Simulation summary

Formula & Symmetry & Case & Method & Mean atomic volume [Å^3/atom] & measured \\
\hline
cubic tungsten trioxide & - & -1% strain applied along the [110] axis & r2SCAN meta-GGA & 13.7 & unstrained WO3 (P21/c): volume = 13.24 Å³/atom (diffraction) \\
BiSb₃SeTe₅ & Imm2 & (001) in-plane biaxial strain of -0.75% & PET-OMAD-S (machine-learned potential) & 29.9 & - \\
ZrCuHg₂ & F4̄3m & (001) in-plane biaxial strain of +2% & PET-MAD-S 1.6 (machine-learned potential) & 18.8 & unstrained ZrCuHg2 (F-43m): volume = 21.07 Å³/atom (diffraction) \\
Al₂BN₃ & P6₃mc & at 4 gigapascals & PET-MAD-S 1.6 (machine-learned potential) & 8.8 & - \\
Ni₃AgBi & P6̄m2 & - & DFT (PBE) & 16.4 & - \\
InBi & Fm-3m & - & DFT (PBE) & 31.9 & InBi (P4/nmm): volume = 29.88 Å³/atom (diffraction) \\
ordered Ga₀.₂₅Sc₀.₅In₀.₂₅N & I4/mmm & - & DFT (PBEsol) & 11.2 & - \\
Ba₂CdGeO₅ & Pmm2 & at 12 gigapascals & MACE-MPA-0 (machine-learned potential) & 15.5 & - \\
tetragonal zinc fluoride & - & - & DFT (PBEsol) & 11.6 & volume = 11.55 Å³/atom (diffraction) \\
ordered AlSe₀.₅S₀.₅ & P6̄m2 & (0001) in-plane biaxial strain of -0.8% & r2SCAN+D4 & 23.1 & - \\
FeMoSi2 & P21 & +1% biaxial strain in the (001) plane & DFT (PBEsol) & 12.7 & - \\
ordered Mo₀.₅W₀.₅Te₂ & P6̄m2 & - & rev-vdW-DF2 & 25.7 & - \\
BiCuSeO & P4/nmm & -0.8% strain applied along the [100] axis & PET-MAD-S 1.6 (machine-learned potential) & 17.3 & - \\
Cd₅Hg₂SeTe₆ & Imm2 & - & optB88-vdW & 35.8 & - \\
Mn₅FeSn₂ & Amm2 & -2% strain applied along the [010] axis & PET-OMat-S (machine-learned potential) & 13.0 & - \\
Ba3Hf3Al2As2 & P-4m2 & - & DFT (PBE) & 36.6 & - \\
Pb₂In₂O₅ & Ima2 & - & PBEsol+D3(BJ) & 15.9 & - \\
sulvanite Cu3NbS4 & P-43m & +1% uniaxial strain along [001] & DFT (PBEsol) & 20.2 & unstrained Cu3NbS4 (P-43m): volume = 20.80 Å³/atom (294 K, diffraction) \\
CuZr & Pm-3m & +1% biaxial strain in the (111) plane & DFT (PBEsol) & 17.0 & - \\
NaAg₃I₄ & P4̄3m & - & DFT (PBE) & 38.4 & - \\
GeSiCSn & P3m1 & - & DFT (PBEsol) & 18.4 & - \\
Cs₄Sn₃S₃ & Fmm2 & - & r2SCAN meta-GGA & 41.4 & - \\
Mg10GeBi & C2 & +1.6% biaxial strain in the (001) plane & MACE-MPA-0 (machine-learned potential) & 23.2 & - \\
half-Heusler HfNiSi & - & (001) in-plane biaxial strain of -2.25% & PET-OMat-S (machine-learned potential) & 15.5 & - \\
ZrRuBi & P6̄2m & at 2 gigapascals & DFT (PBEsol) & 19.4 & - \\
LaCu₂InO₄ & C2/m & (001) in-plane biaxial strain of +1% & SevenNet-0 (machine-learned potential) & 16.4 & - \\
ordered BaZr₀.₅Ti₀.₅O₃ & P4/mmm & (001) in-plane biaxial strain of +2.4% & MACE-MPA-0 (machine-learned potential) & 14.7 & - \\
Zn₃Se₂S & Imm2 & - & DFT-LDA & 21.1 & - \\
ZrPtS₄ & C2/m & +0.8% strain applied along the [001] axis & rVV10 & 21.5 & - \\
ordered GaP₀.₂As₀.₈ & R3m & - & PET-OMat-S (machine-learned potential) & 23.2 & - \\
SnCdGe2N4 & Cm & - & r2SCAN meta-GGA & 13.6 & - \\
Pd₃Ni₃GeSi₂ & P6̄ & at 8 gigapascals & SevenNet-l3i5 (machine-learned potential) & 12.6 & - \\